crystal & symmetry & method & remark & highest zone-center phonon [cm⁻¹] & experiment \\
\hline
SnB$_{4}$S$_{7}$ & Pmn2$_{1}$ & DFT-r2SCAN & without LO-TO splitting & 773 & - \\
BaZnOTe & P6$_{3}$mc & r2SCAN+rVV10 & without LO-TO splitting & 579 & - \\
tin(IV) sulfide (SnS$_{2}$) & Fd-3m & DFT-r2SCAN & without LO-TO splitting & 322 & SnS2 (P-3m1): highest zone-centre phonon 339 cm⁻¹ (single crystal, room-temperature far-infrared reflectivity) \\
MgPd5P & P4/mmm & DFT-r2SCAN & without LO-TO splitting & 314 & - \\
β-vanadium oxyphosphate & - & DFT-r2SCAN & without LO-TO splitting & 1167 & - \\
Ba$_{2}$Ag$_{2}$ZnO$_{2}$Se$_{2}$ & I4/mmm & DFT-r2SCAN & has imaginary modes; without LO-TO splitting & 377 & - \\
K$_{3}$TaSe$_{4}$ & Pnma & r2SCAN+rVV10 & without LO-TO splitting & 298 & - \\
orthorhombic TaCoSr$_4$O$_8$ & Cmmm & r2SCAN+U & without LO-TO splitting & 867 & - \\
SrPtRuO$_{6}$ & P312 & DFT-r2SCAN & without LO-TO splitting & 666 & - \\
Cs$_{2}$AsOF$_{5}$ & I4mm & DFT-r2SCAN & without LO-TO splitting & 870 & - \\
YMgRh$_{4}$In$_{2}$ & P4/mmm & DFT-r2SCAN & without LO-TO splitting & 275 & - \\
SrCa$_{6}$O(PO$_{4}$)$_{4}$ & R-3m & DFT-r2SCAN & has imaginary modes; without LO-TO splitting & 1097 & - \\
Ba$_{6}$SrZr(BO$_{3}$)$_{6}$ & R-3 & DFT-r2SCAN & without LO-TO splitting & 1314 & - \\
InPSe2S2 & C2, No. 5 & r2SCAN+rVV10 & without LO-TO splitting & 541 & - \\
AgInSeS & Cc & r2SCAN+rVV10 & without LO-TO splitting & 319 & - \\
RbVOF$_{3}$ & Pbam & r2SCAN+U & without LO-TO splitting & 1033 & - \\
Ca$_{3}$Cr$_{2}$O$_{7}$ & Cmc2$_{1}$ & r2SCAN+U & without LO-TO splitting & 800 & - \\
CaP$_{6}$N$_{12}$H$_{4}$ & Cmce & DFT-r2SCAN & without LO-TO splitting & 3413 & - \\
Na3HoCl6 & P2_1/c, No. 14 & r2SCAN+rVV10 & without LO-TO splitting & 280 & - \\
Bi$_{3}$InO$_{7}$ & C222$_{1}$ & DFT-r2SCAN & has imaginary modes; without LO-TO splitting & 632 & - \\
pyrargyrite silver thioantimonite & - & r2SCAN+rVV10 & without LO-TO splitting & 333 & highest zone-centre phonon 322 cm⁻¹ (powder, 77 K, infrared absorption) \\
Zn$_{4}$TeSe$_{3}$ & R3m & r2SCAN+rVV10 & without LO-TO splitting & 239 & - \\
Hf$_{2}$SeS$_{3}$ & P-3m1 & r2SCAN+rVV10 & without LO-TO splitting & 334 & - \\
C$_{4}$H$_{6}$CuO$_{6}$ & P2$_{1}$/c & r2SCAN+rVV10 & without LO-TO splitting & 3079 & - \\